Calculated properties

KNaPt4Se3S3 (Cm, No. 8), +1.6% isotropic strain within the (001) plane by DFT-PBE → lattice constant a 12.91 Å, length of lattice vector b 7.439 Å, unit-cell edge length c 7.543 Å, mass density 6.622 g/cm^3, mean nearest-neighbour distance 2.522 Å, shortest bond length from Na to its first coordination sphere 3.051 Å
Be8VZn4 (I4/mmm, No. 139) by DFT-PBE → lattice constant a 7.775 Å, unit-cell edge length c 4.399 Å
Sc2InN3 (Immm, No. 71), -2.4% [100] uniaxial strain by DFT-PBE → lattice constant a 3.172 Å, length of lattice vector b 4.621 Å, unit-cell edge length c 9.697 Å, mass density 5.766 g/cm^3, mean nearest-neighbour distance 2.230 Å, shortest bond length from In to its first coordination sphere 2.311 Å
HfTiO4 (P-421m), -1.2% biaxial strain in the (001) plane by DFT-PBEsol → lattice constant a 4.655 Å, unit-cell edge length c 6.207 Å, mass density 7.171 g/cm^3, mean nearest-neighbour distance 1.966 Å, shortest bond length from O to its first coordination sphere 1.943 Å, longest O–X distance (X = first-shell neighbor) 2.078 Å; vs observed: unstrained HfTiO4 (Pbcn): density = 7.21 g/cm³
HfTi3Si4 (Pmmm, No. 47), +3% isotropic strain within the (010) plane by DFT-PBE → lattice constant a 3.808 Å, length of lattice vector b 4.155 Å, unit-cell edge length c 7.873 Å, mass density 5.792 g/cm^3, mean nearest-neighbour distance 2.719 Å, shortest bond length from Ti to its first coordination sphere 2.695 Å
FeMnPtNi (Pmmm, No. 47), +2% isotropic strain within the (001) plane by DFT-PBEsol → lattice constant a 3.712 Å, length of lattice vector b 3.735 Å, unit-cell edge length c 3.604 Å, mass density 12.12 g/cm^3, mean nearest-neighbour distance 2.587 Å, shortest bond length from Ni to its first coordination sphere 2.587 Å
YIn2Al2N5 (Cm), -1% uniaxial strain along [010] by DFT-PBE → lattice constant a 11.41 Å, length of lattice vector b 3.364 Å, unit-cell edge length c 8.433 Å, mass density 5.265 g/cm^3, mean nearest-neighbour distance 1.997 Å, shortest bond length from Al to its first coordination sphere 1.897 Å
Pt5Rh3 (I4/mmm, No. 139), +1% isotropic strain within the (001) plane by DFT-PBEsol → lattice constant a 5.527 Å, unit-cell edge length c 7.634 Å, mass density 18.29 g/cm^3, mean nearest-neighbour distance 2.731 Å, shortest bond length from Pt to its first coordination sphere 2.731 Å, longest Pt–X distance (X = first-shell neighbor) 2.763 Å
YBiCr2O6 (R3), +3.6% biaxial strain in the (0001) plane by DFT-PBE → lattice constant a 5.725 Å, unit-cell edge length c 13.69 Å, mass density 6.382 g/cm^3, mean nearest-neighbour distance 2.098 Å, shortest bond length from Cr to its first coordination sphere 2.018 Å, longest Cr–X distance (X = first-shell neighbor) 2.155 Å
SbSI (Pnma, No. 62), +2% isotropic strain within the (001) plane by PBE+D3(BJ) → lattice constant a 8.602 Å, length of lattice vector b 4.138 Å, unit-cell edge length c 9.946 Å, mass density 5.267 g/cm^3, mean nearest-neighbour distance 2.705 Å, shortest bond length from Sb to its first coordination sphere 2.498 Å; vs observed: SbSI (Pnma): a = 8.533, b = 4.104, c = 10.142 Å (powder, 300 K, synchrotron XRD, on the paper's own axes); unstrained SbSI (Pnma): density = 5.33 g/cm³ (308 K, X-ray)
Cu4In3GaO8 (P-3m1), +0.75% biaxial strain in the (0001) plane by DFT-PBEsol → lattice constant a 3.249 Å, unit-cell edge length c 23.00 Å, mass density 6.290 g/cm^3, mean nearest-neighbour distance 1.908 Å, shortest bond length from Cu to its first coordination sphere 1.827 Å, longest Cu–X distance (X = first-shell neighbor) 1.828 Å
Sc2Al3B3N8 (Pm, No. 6) by DFT-PBEsol → lattice constant a 5.448 Å, length of lattice vector b 2.989 Å, unit-cell edge length c 9.262 Å, mass density 3.472 g/cm^3, mean nearest-neighbour distance 1.718 Å, lattice angle β of the conventional cell 90.26 degrees
CoP3 skutterudite, +1.5% isotropic strain within the (111) plane by DFT-PBE → lattice constant a 7.779 Å, mass density 4.287 g/cm^3, mean nearest-neighbour distance 2.233 Å, shortest bond length from Co to its first coordination sphere 2.225 Å, longest Co–X distance (X = first-shell neighbor) 2.249 Å, perpendicular strain ε_⊥ along the (111) normal -0.712 %; vs observed: unstrained CoP3 (Im-3): a = 7.707 Å, density = 4.407 g/cm³ (x-ray)
NbTi5O12 (C2/m), -1.6% biaxial strain in the (001) plane by DFT-PBEsol → lattice constant a 8.676 Å, length of lattice vector b 6.465 Å, unit-cell edge length c 7.211 Å, mass density 4.662 g/cm^3, mean nearest-neighbour distance 1.936 Å, shortest bond length from O to its first coordination sphere 1.903 Å
MgZr2O5 (Cmcm, No. 63), +0.75% isotropic strain within the (001) plane by DFT-PBEsol → lattice constant a 3.994 Å, length of lattice vector b 10.43 Å, unit-cell edge length c 10.37 Å, mass density 4.407 g/cm^3, mean nearest-neighbour distance 2.033 Å, shortest bond length from Mg to its first coordination sphere 2.016 Å
La2FeNiGa4 (Amm2, No. 38), +2.4% isotropic strain within the (001) plane by DFT-PBE → lattice constant a 4.381 Å, length of lattice vector b 4.383 Å, unit-cell edge length c 17.49 Å, mass density 6.638 g/cm^3, mean nearest-neighbour distance 2.666 Å, shortest bond length from Ga to its first coordination sphere 2.413 Å